Calculated properties

According to LDA (VWN), EuGa4 in I4/mmm, No. 139 ((001) in-plane biaxial strain of +4.5%) has a max. atomic spin moment m_s of 6.746 μ_B. According to r2SCAN, Ag2CoAlF7 in Imma has a max. atomic spin moment m_s of 2.770 μ_B. At the PBEsol level, CrPt2CoO4 in C2/m, No. 12 ((001) in-plane biaxial strain of -0.75%) shows a max. atomic spin moment m_s of 2.661 μ_B and a mean in-plane stress σ_∥ (positive = tensile) of -3.340 GPa. At the PBE+U level, Sr2CrAs2O9 in P21/m, No. 11 shows a max. atomic spin moment m_s of 2.210 μ_B. At the SCAN level, beta-MnO2 in P42/mnm, No. 136 shows a max. atomic spin moment m_s of 2.600 μ_B. In experiments on it, the ordered moment is 2.34 μB (for Mn). At the PBE level, MnGa4 in Im-3m, No. 229 (uniaxial strain ∥ [111]: -3%) shows a max. atomic spin moment m_s of 1.146 μ_B, an E(ε) − E(0) of 8.337 meV/atom and an applied uniaxial stress (σ > 0 for tension) of -5.310 GPa. Experiment gives unstrained MnGa4 (cubic PtHg4 type, Im-3m) an ordered moment of 0.8 μB (for Mn, 1.5 K, neutron powder diffraction). At the PBE+U level, CsVSe2O6 in Cc shows a max. atomic spin moment m_s of 1.890 μ_B. At the LDA+U level, CdMnTi2O6 in R3, No. 146 (+1.5% (0001) biaxial strain, out-of-plane dimension fixed) shows a max. atomic spin moment m_s of 4.581 μ_B. According to PBE, Mo3VTe8 in P-6m2 (+3% biaxial strain in the (0001) plane) has a max. atomic spin moment m_s of 0.862 μ_B. According to PBE+U, GdRhZn in Pnma, No. 62 has a max. atomic spin moment m_s of 6.920 μ_B. According to PBEsol, a nanosheet of CrPSe4 (both in-plane lattice constants changed by +3%) has a max. atomic spin moment m_s of 2.835 μ_B, an E(ε) − E(0) of 12.38 meV/atom and a mean in-plane 2D stress (positive = tensile) of 1.752 N/m. At the r2SCAN level, V4Mn2O9F3 in Amm2, No. 38 shows a max. atomic spin moment m_s of 3.870 μ_B.